cadmium stannate in C2/m, No. 12; r²SCAN; me*: 0.20 m_0 [measured: Cd2SnO4 (Fd-3m): electron mass = 0.22 m_e (film, method of four coefficients)]